First-principles data

formula, symmetry, case, theory, remark, result, observed
AlCdGaS4, P2, periodic 2/2 multilayer, PBE+D3(BJ), doubtful: it includes the strain energy of another functional's geometry, E_form -0.91 eV per atom, -
Mo6NbW, Pmmm, periodic 1/1 multilayer, optB88-vdW, -, volume 16.2 Å³/atom, -
Co2O2SeTeZn2, P3m1, periodic 1/1 multilayer, LAK, -, calculated band-gap energy 0.00 eV, -
Ba2O6SnTa, P4/mmm, periodic 2/2 multilayer, HSE03, -, calculated band-gap energy 0.00 eV, -
CGe2Si2Sn, Imm2, -, TPSS, doubtful: it includes the strain energy of another functional's geometry, E_form 0.35 eV per atom, -
CsRbSn2Br6, P4/mmm, 1 + 1 superlattice, PBE+D3(BJ), -, electron band mass 0.09 m₀, -
N3NbTiZr, P3m1, -, r²SCAN+rVV10, -, density of states N(E) averaged over approximately E_F ± 0.4 eV 0.392 states/eV per atom, -
rock-salt NZr, -, -, DFT-r2SCAN, -, calculated band-gap energy 0.00 eV, "band gap = 0 eV (NaCl type, a metal, no gap)"
NiOS, -, "2D sheet, double layer, interlayer rotation 180°, O at the Ni top site", rev-vdW-DF2, -, density of states N(E) averaged over approximately E_F ± 0.2 eV 0.414 states/eV per atom; interlayer binding energy of the bilayer 0.562 J m-2, -
GaS, -, "2D sheet, bilayer, parallel stacking, S over S", r²SCAN+D3(BJ), -, electron affinity χ 3.82 eV, -
GeSeSnTe, Pm, -, rev-vdW-DF2, -, E_form -0.24 eV per atom, -
CdHgTe2, P2, periodic 2/2 multilayer, DFT-PBE, -, Hg–neighbour distance averaged over the 2 closest atoms 2.764 angstrom; Cd–neighbour distance averaged over the 2 closest atoms 2.836 angstrom, -
AlCo2Ti, P4/mmm, -, rSCAN, -, net magnetic moment μ 0.25 μB per atom, AlCo2Ti (Fm-3m): saturation moment per atom = 0.185 μB
CdMg2Te4Zn, P-4m2, periodic 1/1 multilayer, DFT-PBE, -, harmonic mean of the directional hole effective masses 0.291 m₀, -
GePt2Si, Pmn21, -, r²SCAN+D3(BJ), -, density of states N(E) averaged over approximately E_F ± 0.4 eV 0.233 states/eV per atom, -
Co6MoW, P-6m2, -, DFT-PBE, -, volume 11.5 Å³/atom, -